Calculated properties

Ga<sub>5</sub>Fe (I4/mcm, tetragonal), Co incorporated on the Fe sublattice (Co<sub>Fe</sub>), 1-in-8 replacement
functional: DFT (r2SCAN)
substitutional energy: -0.50 eV

In<sub>2</sub>ScYN<sub>4</sub>(100) surface (I-4m2, tetragonal), 11.8 Å thick
functional: DFT (r2SCAN)
E<sub>vac</sub> − E<sub>CBM</sub>: 2.80 eV

Zn<sub>2</sub>Ni<sub>9</sub>Co<sub>3</sub>Ru<sub>2</sub> (Fmm2, orthorhombic)
functional: MACE-MPA-0 (machine-learned potential)
modulus of rigidity (Hill average): 94.14 GPa
aggregate Young's modulus Y (VRH): 242.8 GPa
highest phonon frequency at q = 0 for the cell used in the calculation: 245.7 1/cm
formation energy referenced to the P4/mmm phases of RuNi<sub>6</sub>Zn and RuCo<sub>6</sub>Zn: 0.402 meV/atom
Poisson's ratio (Voigt–Reuss–Hill average): 0.290
isotropic aggregate V<sub>P</sub>: 5.869 km s⁻¹

Sc2InN3 (P2/m), Ge substituting for In, 1 in 4
functional: PET-OMat-S+D3(BJ) (machine-learned potential)
substitutional energy: 0.61 eV

Ge6SiC (Cm), (010) surface, 5.6 Å film
functional: optB88-vdW
vacuum work function: 4.60 eV

PdEuGe<sub>3</sub>(100) surface (I4mm, tetragonal), 8.9 Å thick
functional: HISS
computed bandgap: 0.00 eV

Ta<sub>2</sub>Cr<sub>2</sub>C<sub>3</sub>(110) surface (C2/m, monoclinic), 8.6 Å thick
functional: hybrid DFT (HSE06)
vacuum work function: 3.22 eV

In<sub>2</sub>PAs(100) surface (Pca2<sub>1</sub>, orthorhombic), 10.9 Å thick
functional: DFT (r2SCAN)
computed bandgap: 0.81 eV

PdN<sub>2</sub>O<sub>6</sub>, freestanding sheet
functional: hybrid DFT (HSE06)
computed largest spacing between adjacent energy levels near the Fermi level: 3.618 eV
computed HOMO-LUMO gap: 3.618 eV

Fe2TlSe2 (I4/mmm), (100) surface, 7.2 Å film
functional: hybrid DFT (HSE06)
net magnetization: 1.40 Bohr magnetons per atom

Mn<sub>3</sub>Nb<sub>6</sub>O<sub>11</sub> (P-3m1, trigonal), neutral Ar interstitial (Ar<sub>i</sub>), vs. pure elements, 40 atoms/cell
functional: r2SCAN-L
remark: not the ground state; doubtful: it includes the strain energy of another functional's geometry
E<sub>form</sub>: 5.37 eV

GaIn<sub>5</sub>P<sub>6</sub> (C2, monoclinic), neutral P vacancy defect (Vac<sub>P</sub>) (site 1 of 3), 36-atom supercell
functional: DFT (PBEsol)
remark: doubtful: it relaxed to a cell whose proportions differ from the given one's by over 8%
total magnetic moment per cell: 0.146 μB
largest on-site spin moment: 0.011 μB

Ag<sub>2</sub>CaSr<sub>2</sub> (P4/mbm, tetragonal), Eu incorporated on the Sr sublattice (Eu<sub>Sr</sub>), 1-in-12 replacement
functional: HISS
electronic density of states near the Fermi level (within about 0.4 eV): 0.569 states/eV per atom
near-E<sub>F</sub> spin polarization: 2.16 %
total magnetic moment per cell: 7.851 μB
largest on-site spin moment: 7.070 μB

Sb<sub>2</sub>VO<sub>5</sub> (P-1, triclinic)
functional: RS-DDH
computed HOMO-LUMO gap: 3.086 eV
largest on-site spin moment: 1.000 μB

AgPd<sub>3</sub>Ca<sub>2</sub>As<sub>4</sub> (P-4m2, tetragonal)
functional: DFT-LDA
electronic density of states near the Fermi level (within about 0.4 eV): 0.364 states/eV per atom

La2NiCuSi4 (C2), Al substituting for Si (site 4 of 4), 1 in 16
functional: DFT (r2SCAN)
lattice parameter a: 4.247 Å
lattice constant b: 16.86 Å
c-axis length: 4.115 Å
doped-site bond distance d<sub>avg</sub>, averaged over the 4 nearest neighbours: 2.460 Å
relative variation of the volume per atom: 0.467 %

Co5NiAl6 (P2/m), (100) surface, 6.0 Å film
functional: DFT (r2SCAN)
mean nearest-neighbor separation: 2.415 Å
z<sub>max</sub> − z<sub>min</sub> of the slab's atomic positions: 4.280 Å
closest atom–atom distance: 2.373 Å

PtCoIr<sub>2</sub>(11-20) surface (R3m, rhombohedral), 4.0 Å thick
functional: MACE-MPA-0 (machine-learned potential)
γ<sub>surf</sub>: 2.47 J m⁻²

NiPd<sub>3</sub>Co<sub>2</sub>(11-20) surface (P3m1, trigonal), 7.9 Å thick
functional: DFT (PBEsol)
electronic density of states near the Fermi level (within about 0.2 eV): 1.413 states/eV per atom
near-E<sub>F</sub> spin polarization: -55.13 %
largest on-site spin moment: 2.006 μB

Co<sub>4</sub>AsSb<sub>3</sub> (Pmm2, orthorhombic)
functional: DFT-LDA
electronic density of states near the Fermi level (within about 0.4 eV): 0.737 states/eV per atom

Ta5C2N3 (Cm)
functional: r2SCAN-L
electronic density of states near the Fermi level (within about 0.4 eV): 0.474 states/eV per atom

Sc4AsTe4 (C2/m), neutral Te vacancy (5-fold site), 27-atom cell
functional: DFT-LDA
electronic density of states near the Fermi level (within about 0.4 eV): 0.483 states/eV per atom

In2Ga4Te3S3, Sb substituting for Te (next to 3 Ga) in a sheet, 1 in 9
functional: DFT (PBEsol)
remark: doubtful
vacuum work function: 5.40 eV

ZnNiCoZr (F-43m, cubic)
functional: MACE-MPA-0 (machine-learned potential)
volume per atom: 14.1 Å^3/atom

MnBaP<sub>2</sub>S<sub>8</sub> (P-3, trigonal), Si incorporated on the P sublattice (Si<sub>P</sub>), 1-in-6 replacement
functional: DFT (PBEsol)
remark: doubtful: the moment doesn't fit the electron count, so bands are partly filled on this k-mesh
total magnetic moment per cell: 8.39 μB
largest on-site spin moment: 2.486 μB

CuIr<sub>3</sub>La<sub>2</sub>P<sub>4</sub> (C222, orthorhombic), Ag incorporated on the Ir sublattice (Ag<sub>Ir</sub>) (4-fold site), 1-in-9 replacement
functional: r2SCAN+rVV10
remark: doubtful: it includes the strain energy of another functional's geometry
substitutional energy: 0.29 eV

Pd<sub>2</sub>Pt<sub>5</sub>Nb (I4/mmm, tetragonal)
functional: DFT (r2SCAN)
lattice parameter a: 3.969 Å
c-axis length: 15.65 Å

Ni<sub>5</sub>Co(001) surface (P2/m, monoclinic), 6.0 Å thick
functional: vdW-DF-cx
electronic density of states near the Fermi level (within about 0.2 eV): 1.523 states/eV per atom
near-E<sub>F</sub> spin polarization: -79.75 %
largest on-site spin moment: 1.742 μB

Y<sub>3</sub>MgBa<sub>3</sub>Se<sub>8</sub> (R-3m, rhombohedral), Te incorporated on the Se sublattice (Te<sub>Se</sub>) (6-fold site), 1-in-16 replacement
functional: DFT (PBEsol)
electronic density of states near the Fermi level (within about 0.4 eV): 0.209 states/eV per atom

NbNiSn (P63/mmc), In substituting for Sn, 1 in 12
functional: r2SCAN+SOC
electronic density of states near the Fermi level (within about 0.4 eV): 0.773 states/eV per atom

monoclinic Cu<sub>2</sub>SiS<sub>3</sub>, Cr incorporated on the Cu sublattice (Cr<sub>Cu</sub>) (site 1 of 2), 8.33% Cr substitution
functional: TPSSh
computed largest spacing between adjacent energy levels near the Fermi level: 1.224 eV
computed HOMO-LUMO gap: 1.224 eV
total magnetic moment per cell: 5 μB
largest on-site spin moment: 4.079 μB
measured: undoped Cu2SiS3 (Cc): band gap = 2.56 eV (powder)

Al<sub>2</sub>CoFe, (110)-oriented film, roughly 8 Å in thickness, outermost Co sites occupied by Pt
functional: DFT (PBEsol)
net magnetization: 0.22 Bohr magnetons per atom